First-principles data

crystal & symmetry & system & functional & mean atomic volume [Å³ per atom] & expt. \\
\hline
orthorhombic ScAlN$_2$ & Pna2$_1$ & biaxial ε$_∥$ = -1.5%, (100) plane & PBEsol & 12 & - \\
manganese aluminium boride MAB phase & - & ε_[100] = -1.2%, uniaxial & PBE & 9 & unstrained Mn2AlB2 (Cmmm): volume = 9.35 Å³/atom (diffraction) \\
tetragonal Ca$_4$P$_2$O & I4/mmm & biaxial ε$_∥$ = +1.5%, (110) plane & LDA & 21 & - \\
orthorhombic In$_3$GaP$_4$ & Pmmm & under 3 GPa & PW91 & 20 & - \\
Ta3NbN4 & Pmm2 & - & PBE & 11 & - \\
Ga5P4As & R3m & +1.6% uniaxial strain along [1-100] & GFN1-xTB (tight binding) & 23 & - \\
AgGa & Pm-3m & - & r²SCAN+D3(BJ) & 17 & volume = 15.94 Å³/atom (diffraction) \\
zinc-blende AlAs & F-43m & at 3 GPa & LDA & 22 & AlAs (F-43m) at ambient pressure: volume = 22.67 Å³/atom (diffraction) \\
orthorhombic lithium metaniobate & Amm2 & - & MACE-MPA-0 (machine-learned potential) & 13 & LiNbO3 (R3c): volume = 10.62 Å³/atom (300 K, diffraction) \\
hexagonal Mg$_2$Cl$_3$Br & P-6m2 & - & PBEsol+D3(BJ) & 26 & - \\
rhombohedral lithium hexachloroniobate & R-3 & ε_[0001] = -2.4%, uniaxial & PET-OMat-S (machine-learned potential) & 26 & - \\
monoclinic Rb$_4$Pd$_3$Ni$_3$S$_8$ & C2 & biaxial ε$_∥$ = +1%, (001) plane & PBE & 25 & - \\
rhombohedral ScAlAs$_2$ & R-3m & - & PBE & 20 & - \\
TiW & Pm-3m & -1.2% uniaxial strain along [111] & r2SCAN & 16 & - \\
hexagonal LuAuGe & P6$_3$mc & ε_[0001] = +1%, uniaxial & SCAN & 19 & unstrained LuAuGe (P63mc): volume = 19.68 Å³/atom (diffraction) \\
tetragonal YCu$_2$PS$_2$ & I4/mmm & - & PBE & 21 & - \\
orthorhombic Cu$_2$C & Pnnm & - & AM05 & 10 & - \\
rhombohedral HfZrS$_4$ & R-3m & under 6 GPa & r2SCAN & 18 & - \\
Ti2Sn2S7Se & P3m1 & - & LDA & 20 & - \\
monoclinic GaScSi$_2$O$_7$ & C2 & - & PBEsol & 11 & - \\
tetragonal Si$_3$CGe$_2$ & I-4m2 & - & PBE & 18 & - \\
cubic vanadium(IV) oxide & Fm-3m & - & LDA & 8 & VO2 (P21/c): volume = 9.79 Å³/atom (diffraction) \\
pyrargyrite silver orthothioantimonite & - & biaxial ε$_∥$ = +2.4%, (0001) plane & PET-OMat-S+D3(BJ) (machine-learned potential) & 21 & unstrained Ag3SbS3 (R3c): volume = 21.94 Å³/atom (diffraction) \\
monoclinic Hf$_2$TiNiSi$_4$ & Pm & - & PBEsol & 15 & - \\
tetragonal BaAl$_4$ & I4/mmm & biaxial ε$_∥$ = +3%, (001) plane & RPBE & 25 & - \\
hexagonal AlIn$_5$N$_6$ & P-6m2 & - & LDA & 15 & - \\
cubic perovskite BaMoO$_3$ & - & biaxial ε$_∥$ = -1%, (110) plane & rev-vdW-DF2 & 13 & - \\
PbAgOF & P4/nmm & - & PBE & 16 & - \\
tetragonal K$_2$TaSbO$_6$ & P4/mmm & under 10 GPa & PBE & 12 & - \\
rhombohedral SrCd$_3$O$_4$ & R-3m & - & SevenNet-l3i5+D3(BJ) (machine-learned potential) & 14 & - \\
Ge3Si & P63mc & -1.6% biaxial strain in the (0001) plane & GFN1-xTB (tight binding) & 23 & - \\
MgCo4O5 & I-4m2 & - & PET-OMat-S (machine-learned potential) & 12 & - \\